Calculated properties

According to r²SCAN, Ag2Hg2SiSe3S2 [P1] has a magnetic moment of 0.00 Bohr magnetons per atom.

According to G0W0 from r2SCAN, MgGaIO6 [P42nm] has a computed fundamental band gap from G₀W₀ of 3.64 eV.

At the HSE06 level, Ga₃AlO₆ [No. 148] shows a computed VBM–CBM gap of 5.28 eV. Experiment gives Al0.5Ga1.5O3 (alloy, monoclinic beta, C2/m) a band gap of 5.15 eV (film, XPS energy loss onset).

According to r²SCAN, trisodium niobate [No. 12] has a potential vs. Na metal for removing the least tightly bound Na atom of 4.29 V, an effective volume of the most weakly bound Na atom of -4.1 Å^3, a binding energy Eb of the least strongly bound sodium atom of 4.29 eV, a ΔM_tot of the cell on removal of one Na atom of 1 Bohr magnetons and an onset potential for sodium extraction of 4.29 V.

According to r²SCAN, Ta₅W₁₇SiSb [No. 107] has an average volume per atom of 16.8 A^3/atom.

At the r2SCAN+rVV10 level, Pb₂Bi₂Cu₂O₄TeSe [No. 99] shows a magnetic moment of 0.00 Bohr magnetons per atom.

At the r2SCAN+rVV10 level, GdW₃(N₃)₂₄ [No. 143] shows an average volume per atom of 14.7 A^3/atom.

According to r2SCAN+rVV10, CaPtBi [F-43m] has an average volume per atom of 25.3 A^3/atom.

At the r2SCANh level, PbLu₁₅W₇TcO₄₈ [No. 1] shows an average volume per atom of 12.0 A^3/atom.

According to r2SCAN+rVV10, Rb2PdAu2 [Cmce] has a formation energy from the elements of -0.23 eV per atom.

According to r²SCAN, BaYGaTaN₃ [No. 63] has a shear modulus μ of 50 GPa and an elastic modulus of 129 GPa.

At the r²SCAN level, Zr₂N₂Te [No. 15] shows a computed VBM–CBM gap of 0.80 eV.